{"compound": "MgMn2Pt9", "space_group": "P4/mmm", "method": "r²SCAN", "average volume per atom [Å³ per atom]": 15}
{"compound": "Ni3In2Se2 shandite", "system": "-1% biaxial strain parallel to (0001)", "method": "MACE-MPA-0 (machine-learned potential)", "average volume per atom [Å³ per atom]": 18}
{"compound": "Pt2Mg3", "space_group": "P-3m1", "method": "HSE12s", "average volume per atom [Å³ per atom]": 18}
{"compound": "SiO2", "space_group": "P21", "method": "LDA", "average volume per atom [Å³ per atom]": 13, "experimental value": "SiO2 (P3221): volume = 12.54 Å³/atom (diffraction)"}